DFT results

ordered AgGa0.5Al0.5S2 (#82) by PBEsol → min. optical phonon freq. at Γ (imag. as negative) 35.12 cm-1, mean high-frequency relative permittivity 6.780
CdZn5Se3Te3 (#156) by PET-OMAD-S+D3(BJ) (machine-learned potential) → min. optical phonon freq. at Γ (imag. as negative) 21.95 cm-1
Na6Cl5I (#65) by PBEsol → min. optical phonon freq. at Γ (imag. as negative) 41.21 cm-1
disodium carbonate (#12), +1% uniaxial strain along [001] by PBEsol → min. optical phonon freq. at Γ (imag. as negative) -72.84 cm-1, mean high-frequency relative permittivity 2.371, directionally averaged long-wavelength refractive index 1.540 [measured: unstrained Na2CO3 (C2/m): refractive index = 1.535 (powder)]
ScAl3C3 (#194), +0.75% biaxial strain in the (0001) plane by PBEsol → min. optical phonon freq. at Γ (imag. as negative) 56.26 cm-1
ordered Rb0.5K0.5Br0.5I0.5 (#123), +3.6% biaxial strain in the (001) plane by PBE → min. optical phonon freq. at Γ (imag. as negative) 27.44 cm-1, mean high-frequency relative permittivity 2.536, directionally averaged long-wavelength refractive index 1.593, birefringence (ne − no) 0.009
SrPb2Zr2Nb2O12 (#166) by SevenNet-0+D3(BJ) (machine-learned potential) → min. optical phonon freq. at Γ (imag. as negative) -146.9 cm-1
ZrCoP (#216) by PBEsol → min. optical phonon freq. at Γ (imag. as negative) 266.8 cm-1, mean high-frequency relative permittivity 17.46, directionally averaged long-wavelength refractive index 4.179, birefringence (ne − no) 0.000
PbGe4S5 (I4/mmm) by PET-MAD-S 1.6 (machine-learned potential) → min. optical phonon freq. at Γ (imag. as negative) -148.6 cm-1
HfSiO4 (Cmmm), -1.2% biaxial strain in the (001) plane by PET-MAD-S 1.6 (machine-learned potential) → min. optical phonon freq. at Γ (imag. as negative) 140.2 cm-1
RbNiP3O9 (#146) by MACE-MPA-0 (machine-learned potential) → min. optical phonon freq. at Γ (imag. as negative) 60.11 cm-1
WMoIrAg (#25) by SevenNet-0 (machine-learned potential) (remark: doubtful: it relaxed to a cell whose proportions differ from the given one's by over 8%) → min. optical phonon freq. at Γ (imag. as negative) 59.78 cm-1
ordered Mg0.5Zn0.5O (#160), +2.4% biaxial strain in the (0001) plane by PBEsol → min. optical phonon freq. at Γ (imag. as negative) 123.3 cm-1, mean high-frequency relative permittivity 3.999, directionally averaged long-wavelength refractive index 2.000, birefringence (ne − no) -0.058
Ta2MoOs (#225) by SevenNet-l3i5 (machine-learned potential) → min. optical phonon freq. at Γ (imag. as negative) 107.6 cm-1
ScMg2TaO6 (#25) by SevenNet-0 (machine-learned potential) → min. optical phonon freq. at Γ (imag. as negative) -139.4 cm-1
ordered Ba0.5Sr0.5Ga2Te4 (#5) by PET-OMat-S (machine-learned potential) → min. optical phonon freq. at Γ (imag. as negative) 30.18 cm-1
CoRhAl2 (#123) by PET-OMat-S (machine-learned potential) → min. optical phonon freq. at Γ (imag. as negative) 161.8 cm-1
ordered Al0.5Ga0.5N (#123) by r2SCAN → min. optical phonon freq. at Γ (imag. as negative) 234.2 cm-1, mean high-frequency relative permittivity 5.904 [measured: Al0.5Ga0.5N (alloy, P63mc): electronic permittivity = 4.4 (film, in the basal plane, infrared ellipsometry)]
SnS2, sheet by PBE → min. optical phonon freq. at Γ (imag. as negative) 186.0 cm-1
Sr2MgWO6 (I4/m) by PBE → min. optical phonon freq. at Γ (imag. as negative) -26.22 cm-1
ordered Ge0.5Sn0.5O2 (#14), +1.6% biaxial strain in the (001) plane, other dimensions held by rigid-ion Morse (force field) → min. optical phonon freq. at Γ (imag. as negative) 150.2 cm-1
NiPbC (#216) by MACE-MPA-0 (machine-learned potential) → min. optical phonon freq. at Γ (imag. as negative) -123.6 cm-1
TiSnS2Se2, sheet by PBE → min. optical phonon freq. at Γ (imag. as negative) 19.83 cm-1
Ta3VS10 (#6) by PET-MAD-S 1.6 (machine-learned potential) (remark: doubtful: it relaxed to a cell whose proportions differ from the given one's by over 8%) → min. optical phonon freq. at Γ (imag. as negative) 24.17 cm-1
ZrNCl, sheet, +1.5% uniaxial strain in its plane, at right angles to a shortest lattice vector by SevenNet-0 (machine-learned potential) → min. optical phonon freq. at Γ (imag. as negative) 98.99 cm-1
FePtNi2 (#216) by EAM (force field) → min. optical phonon freq. at Γ (imag. as negative) 175.3 cm-1
NiBrI, sheet, on the lattice of NiClI by WC → min. optical phonon freq. at Γ (imag. as negative) 91.87 cm-1
ZrGeSiN4 (#24) by PET-OMAD-S (machine-learned potential) → min. optical phonon freq. at Γ (imag. as negative) 94.52 cm-1
Ge2SSe (R-3m) by PET-OMAD-S (machine-learned potential) → min. optical phonon freq. at Γ (imag. as negative) -85.71 cm-1
Nb6InSn (Pm-3) by MACE-MPA-0 (machine-learned potential) → min. optical phonon freq. at Γ (imag. as negative) 74.41 cm-1
ordered Hg0.2Zn0.8S (#160) by Stillinger-Weber (force field) → min. optical phonon freq. at Γ (imag. as negative) 38.01 cm-1
ordered Si0.125Ge0.875 (#215), +1.6% biaxial strain in the (111) plane by PET-OMAD-S (machine-learned potential) → min. optical phonon freq. at Γ (imag. as negative) 73.72 cm-1